First-principles data

Calculations on iodine at the tellurium position (I_Te) (next to 2 Ag and 4 Sc) in NaAgSc2Te4 (P4/mmm, tetragonal) (1 in 16) with PBE yield an energy of substitution of 0.27 eV.

Calculations on a (101)-oriented surface of L10 NiFe (P4/mmm, tetragonal) (8.1 Å film) with PBEsol yield a ⟨d_NN⟩ of 2.438 Å, a slab thickness d between the centres of the outermost atoms of 6.054 Å and a shortest interatomic distance of 2.431 Å.

With PBEsol, we obtain for a (11-20)-oriented surface of wurtzite AlAs (8.0 Å film) a CBM depth below vacuum of 3.92 eV. When AlAs (F-43m) is measured, the electron affinity is 3.5 eV (approximate value).

Calculations on the (001) surface of θ-Al2O3 (C2/m) (22.0 Å film) with PBE yield a specific surface energy of 1.42 J/m2. In the lab, Al2O3 (phase not stated) shows a mean surface energy of 0.9 J/m².

With HSE06@PBE, we obtain for a (11-20)-oriented surface of GaBN2 (P3m1, trigonal) (8.6 Å film) a valence band maximum below the vacuum level of 5.99 eV.

Calculations on orthorhombic NiGe with PBE yield a lattice parameter a of 5.401 Å, a lattice constant b of 3.478 Å, a unit-cell edge length c of 5.849 Å, a D_calc of 7.938 g/cm^3, a ⟨d_NN⟩ of 2.355 Å and a shortest interatomic distance of 2.355 Å. Measurements on it find a = 5.4, b = 3.45, c = 5.85 Å (powder, X-ray diffraction, on the paper's own axes).

Calculations on PtNi2 (I4/mmm) with PBEsol yield a magnetic moment of 0.52 μB per atom.

Calculations on a (11-20)-oriented surface of rhombohedral Sb (R-3m, rhombohedral) (8.8 Å film) with PBE yield a ⟨d_NN⟩ of 2.892 Å, a slab thickness d between the centres of the outermost atoms of 6.346 Å and a shortest interatomic distance of 2.874 Å.

With optB86b-vdW, we obtain for 2H-WTe2 (P6_3/mmc, hexagonal) a cell volume per atom of 25.5 Å^3/atom.

Calculations on the (10-10) surface of Ta2NbC3 (P-3m1) (5.5 Å film) with optB88-vdW yield a D(E) averaged from about 0.2 eV below to about 0.2 eV above E_F of 0.376 states/eV per atom.

With PBE, we obtain for copper at the silver position (Cu_Ag) in AgIn (P-6m2, hexagonal) (1 in 18) a D(E) averaged from about 0.4 eV below to about 0.4 eV above E_F of 0.350 states/eV per atom.

Calculations on PbGe (F-43m, cubic) with PBE yield a cell volume per atom of 33.5 Å^3/atom.